How well do first-principles methods describe YbAgS2 (I41/amd)?

Volume: calculated: r2SCAN+rVV10 20.61 Å³/atom; r2SCAN 21.03 Å³/atom | experiment: 21.16 Å³/atom (diffraction)